Computed values

Within HSE06 hybrid DFT, neutral antisite tungsten on the lithium sublattice (W_Li) in LiNbWO₆ (P4̄2₁m) (36-atom host supercell) is found to have a computed widest gap near the Fermi level of 1.684 eV and a computed gap between filled and empty levels of 0.000 eV.
Within DD-RSH-CAM, NaSrGaF6 (P312) is found to have a computed widest gap near the Fermi level of 13.36 eV and a computed gap between filled and empty levels of 13.36 eV.
A neutral Ga vacancy in GaAlBAs3 (Imm2) (54-atom cell) was studied in GGA-PBEsol, where its computed widest gap near the Fermi level equals 0.355 eV and its computed gap between filled and empty levels equals 0.000 eV.
Neutral antisite gallium on the tellurium sublattice (Ga_Te) (site 1 of 4) in InGa₃Te₂Se₂ (P3m1) (48-atom host supercell) was studied in r²SCAN+D3(BJ), where its computed widest gap near the Fermi level equals 0.201 eV and its computed gap between filled and empty levels equals 0.000 eV.
Within HSE06 hybrid DFT, Pb substituting for In (next to 1 P and 3 Sb) in InGaPSb (Cm) (1 in 9) is found to have a computed widest gap near the Fermi level of 0.301 eV and a computed gap between filled and empty levels of 0.000 eV.
A neutral missing indium atom (V_In) (site 2 of 2) in YSc₂In₃N₆ (P4/mmm) (48-atom host supercell) was studied in HSE06 hybrid DFT (remark: doubtful: the moment doesn't fit the electron count, so bands are partly filled on this k-mesh), where its computed widest gap near the Fermi level equals 0.504 eV, its computed gap between filled and empty levels equals 0.000 eV, its net spin moment of the cell equals 1.75 μB and its largest spin moment on one atom equals 0.236 μB.
A lithium substitutional on silicon (Li_Si) in Lu₂SiO₅ (P2₁/c) (on 1 of 4 sublattice sites) was studied in PBEsol+U, where its computed widest gap near the Fermi level equals 3.629 eV and its computed gap between filled and empty levels equals 0.572 eV. When undoped Lu2SiO5 (C2/c) is measured, the optical gap is 6.6 eV (8 K).
Within DD-r²SCANH, Pb substituting for Si in wadsleyite (Mg2SiO4) (Imma) (1 in 8) is found to have a computed widest gap near the Fermi level of 6.046 eV and a computed gap between filled and empty levels of 6.046 eV. Experiment gives undoped Mg2SiO4 (forsterite, Pnma) a band gap of 8.4 eV (single crystal).
Na₄Ag₂PSb (Amm2) was studied in B1WC, where its computed widest gap near the Fermi level equals 1.290 eV and its computed gap between filled and empty levels equals 1.290 eV.
Within M08-SO, Li₇VN₄ (P4₂/nmc) is found to have a computed widest gap near the Fermi level of 6.089 eV and a computed gap between filled and empty levels of 6.089 eV.
Within GAM, Ag₃NO₃Se (R3c) is found to have a computed widest gap near the Fermi level of 0.844 eV and a computed gap between filled and empty levels of 0.844 eV.
A neutral missing aluminum atom (V_Al) (next to 4 As) in Al₅As₃Se₃ (Pm) (33-atom host supercell) was studied in DFT-LDA (remark: doubtful: the moment doesn't fit the electron count, so bands are partly filled on this k-mesh), where its computed widest gap near the Fermi level equals 1.111 eV and its computed gap between filled and empty levels equals 0.000 eV.
Within r2SCAN meta-GGA, Pb substituting for Na (site 2 of 2) in Na3LiI4 (Cmmm) (1 in 12) is found to have a computed widest gap near the Fermi level of 3.017 eV and a computed gap between filled and empty levels of 0.853 eV.
Within DD-PBE0, a neutral missing selenium atom (V_Se) (4-fold site) in NaAlSe₂ (C2/m) (32-atom host supercell) is found to have a computed widest gap near the Fermi level of 3.748 eV and a computed gap between filled and empty levels of 3.748 eV.
RbMgAuTe₂ (C2/m) was studied in r2SCAN meta-GGA, where its computed widest gap near the Fermi level equals 2.463 eV and its computed gap between filled and empty levels equals 2.463 eV.
Within DD-r²SCANH, a neutral Li interstitial in GdSF (P4/nmm) (24-atom cell) (remark: doubtful: the run may have ended in a false, metastable or unconverged electronic or spin state) is found to have a computed widest gap near the Fermi level of 1.971 eV, a computed gap between filled and empty levels of 0.000 eV and a net spin moment of the cell of 56 μB. Experimentally, undoped GdSF (P4/nmm) has a band gap of 2.53 eV (optical absorption edge).
Within revPBE0+SOC, an antimony substitutional on phosphorus (Sb_P) (site 3 of 3) in Na₂Ge₃P₃ (P1̄) (on 1 of 18 sublattice sites) (remark: doubtful: the cell isn't fully relaxed) is found to have a computed widest gap near the Fermi level of 2.436 eV and a computed gap between filled and empty levels of 2.436 eV.
A neutral missing lead atom (V_Pb) in CsPbF₃ (R3c) (30-atom host supercell) was studied in DD-RSH-CAM (remark: doubtful), where its computed widest gap near the Fermi level equals 3.323 eV.
Within PBEsol+D3(BJ), a tellurium substitutional on phosphorus (Te_P) (site 2 of 6) in Ga₂B₂P₃Sb (P1) (on 1 of 12 sublattice sites) is found to have a computed widest gap near the Fermi level of 0.487 eV and a computed gap between filled and empty levels of 0.000 eV.
A tin substitutional on germanium (Sn_Ge) in wurtz-stannite Ag₂CdGeS₄ (on 1 of 4 sublattice sites) was studied in HISS, where its computed widest gap near the Fermi level equals 2.282 eV and its computed gap between filled and empty levels equals 2.282 eV. In the lab, undoped Ag2CdGeS4 (orthorhombic) shows a band gap of 2.32 eV.
Within HSE06 hybrid DFT, a phosphorus substitutional on oxygen (P_O) (site 3 of 4) in Be₂La₂O₅ (C2/c) (on 1 of 20 sublattice sites) is found to have a computed widest gap near the Fermi level of 2.179 eV, a computed gap between filled and empty levels of 1.733 eV, a net spin moment of the cell of 1 μB and a largest spin moment on one atom of 0.356 μB.
Within TPSSh, Mn substituting for Cu (site 2 of 2) in Cu3PSe4 (Pmn21) (1 in 12) (remark: doubtful: the result may owe much to the strain of another method's geometry) is found to have a computed widest gap near the Fermi level of 0.420 eV and a computed gap between filled and empty levels of 0.420 eV. Experiment gives undoped Cu3PSe4 (Pmn21) a band gap of 1.35 eV (optical band gap).
Br substituting for Se (next to 4 Zn) in Cd2Zn2SSe3 (P3m1) (1 in 12) was studied in HSE06 hybrid DFT, where its computed widest gap near the Fermi level equals 1.642 eV and its computed gap between filled and empty levels equals 0.000 eV.
Within DD-r²SCANH, an aluminum substitutional on lead (Al_Pb) (site 3 of 3) in Pb₄Hf₃TiO₁₂ (Pm) (on 1 of 8 sublattice sites) (remark: doubtful) is found to have a computed widest gap near the Fermi level of 2.378 eV.